LaNbO4 (space group I41/a)
functional: HSE06+BSE
remark: doubtful
binding energy of the lowest zero-momentum exciton: 0.851 eV
optical gap (lowest bright exciton): 5.225 eV
refractive index at λ = 589 nm from the Bethe–Salpeter equation: 2.159
experimental value: LaNbO4 (fergusonite, C2/c): refractive index 2.187 (single crystal, greatest principal value)

YIn4P5 (space group I-4m2)
functional: HISS
atomic volume: 26.4 Å3/atom

KNa3Te2 (space group P-4m2), on the lattice of KNa3Se2
functional: HLE16
calculated energy gap: 4.12 eV

InZnRh₂ (space group #123), +2% isotropic strain within the (110) plane
functional: r²SCAN
remark: without LO-TO splitting
maximum zone-center phonon frequency (no LO-TO splitting): 209 1/cm

W₆Ta (space group #166)
functional: PBEsol
electrical resistivity at 300 K: 4.5 μΩ-cm

MgZn4S5 (space group I-4m2)
functional: PET-MAD-S 1.6 (machine-learned potential)
formation enthalpy: -1.15 eV atom⁻¹

TiAgRbF₆ (space group #149)
functional: LDA
formation enthalpy: -2.92 eV atom⁻¹

Al₆TiSc (space group #123)
functional: r²SCAN
electrical resistivity at 300 K: 11.1 μΩ-cm

ZnNiAgSr (space group #160), with the lattice vectors of SrIrNiZn
functional: HSE06
calculated energy gap: 0.00 eV

SrAg₄Sb₂ (space group #166)
functional: HSE06
calculated energy gap: 0.00 eV

Al₂InAsSb₂ (space group #156), with the lattice vectors of InGa₂AsSb₂
functional: evGW0@r²SCAN
calculated energy gap: 0.67 eV

H₄SnN₂F₂ (space group #12)
functional: r²SCAN+D3(BJ)
lattice constant a: 10.68 Å
cell length b: 3.267 Å
lattice parameter c: 4.991 Å
density: 3.764 g/cc
mean nearest-neighbor separation: 1.314 Å
β (conventional cell): 106.9 deg
experimental value: a = 10.702, c = 5.05 Å (powder diffraction, on the paper's own axes)

Hg₃BeTeS₃ (space group #160)
functional: PBEsol+D3(BJ)
calculated Eg (direct): 0.420 eV

Sc₂AsTe (space group #194)
functional: r²SCAN
lattice constant a: 3.977 Å
lattice parameter c: 13.35 Å
density: 5.314 g/cc
mean nearest-neighbor separation: 2.775 Å
shortest Te–X distance (X in the first shell): 2.983 Å
distance from tellurium to the furthest atom in its first coordination sphere: 2.983 Å

Mn₂V₃TaTi₄ (space group #38), under uniaxial strain of +3% in the [100] direction
functional: BEEF-vdW
near-Fermi-level density of states (DOS, window half-width ≈ 0.2 eV): 1.558 states/eV per atom
strain energy per atom: 6.162 meV/atom
uniaxial stress (+ tensile, − compressive): 4.413 GPa

ScYCa₄Te₆ (space group #12)
functional: MACE-MPA-0 (machine-learned potential)
compression modulus: 40 GPa